Computed values

Compound  Symmetry  Case  Functional  Remark  Theoretical band gap Eg [eV]  experiment
niobium nickel silicide (NbNiSi₄)  R3̄m  -  r2SCAN  -  0.0  -
FeCoPd  P3m1  +1% uniaxial strain along [0001]  AM05  -  0.0  -
cuprite cuprous oxide  -  -  GW (G0W0@PBE)  -  1.2  band gap 2.0 eV (bulk)
Sn3SeTe2  C2/m  +1.6% uniaxial strain along [010]  HSE06  -  0.0  -
ZrHfO4  I-4m2  -  HSE06  -  5.8  -
CdZnI4  -  sheet  LDA+U  -  2.1  -
Sn₂AsF  Pmn2₁  at a pressure of 1 GPa  rev-vdW-DF2  doubtful: the gap is so narrow that the bands may be crossed or inverted  0.1  -
indium gallium nitride (In₂GaN₃)  Cm  +1.2% uniaxial strain parallel to [001]  r2SCAN+D4  -  0.3  -
W₄SSe₇  P3m1  -  GFN1-xTB (tight binding)  -  1.1  -
magnesium titanium oxide (Mg₃Ti₂O₇)  Cmc2₁  -  HSEsol  -  4.4  -
InAl2N3  Cm  -  PBE  -  1.7  -
hafnium tin oxide (HfSnO₄)  Cmmm  -1.2% uniaxial strain parallel to [001]  GLLB-SC  -  4.9  -
Ga₃In₄BN₈  Pm  -  HSE06@PBE  -  1.3  -
SnZn₂S₂Se  Imm2  -  LDA  -  0.0  -
Al₃GaIn₂P₂N₄  P1  under biaxial strain of +3.6% in the (001) plane  HSE06@PBE  -  1.8  -
sodium palladium carbide (Na₂PdC₂)  P3̄m1  -  r2SCAN  -  0.9  smallest direct gap 2.09 eV (powder, diffuse reflectance)